DFT results

PBE run on B2 MgAg finished: volume = 18.5 Å³/atom; vs observed: volume 17.64 Å³/atom (diffraction)